First-principles data

r²SCAN gives Ag2CdGeTeS3 (P1) a volume of 25 Å³/atom.
PBEsol gives hexagonal V3Nb3GeSi2 (P-62m, No. 189) a volume of 15 Å³/atom.
r²SCAN+rVV10 predicts that hexagonal Cu2Hf (P6/mmm, No. 191) has a volume of 15 Å³/atom.
PBEsol gives tetragonal SnIn2Ag2 (P4/mbm, No. 127) a volume of 22 Å³/atom.
PBEsol gives monoclinic SnSc4GeS2 (P2/m, No. 10) a volume of 19 Å³/atom.
r²SCAN+rVV10 gives tetragonal Zn2Pd3Nb (P4/mmm, No. 123) a volume of 14 Å³/atom.
r²SCAN predicts that monoclinic Lu2Ge2O7 (C2/m, No. 12) has a volume of 14 Å³/atom. Measurements on Lu2Ge2O7 (P41212) find a volume of 12.57 Å³/atom (diffraction).
LDA predicts that orthorhombic GaAlSrS4 (I222, No. 23) has a volume of 22 Å³/atom.
PBEsol gives Sc8Sn3Bi (I4mm) a volume of 23 Å³/atom.
MACE-MPA-0 (machine-learned potential) predicts that tetragonal GaInAsSb (P4mm, No. 99) has a volume of 27 Å³/atom.
EAM (force field) predicts that Ag4Cu (R-3m) has a volume of 16 Å³/atom.
r²SCAN predicts that orthorhombic Ni3Ru2Cu2Mo (Pmm2, No. 25) has a volume of 12 Å³/atom.
PET-MAD-S 1.6 (machine-learned potential) gives Li3Ag2Cu (Amm2) a volume of 15 Å³/atom.
PBEsol gives orthorhombic MgPb2GeS4 (Pmm2, No. 25) a volume of 22 Å³/atom.
SevenNet-l3i5 (machine-learned potential) gives Hf4Co2Ni2Si5Ge3 (Cm) a volume of 15 Å³/atom.
PBEsol gives tetragonal Ir8Cr (I4/mmm, No. 139) a volume of 14 Å³/atom.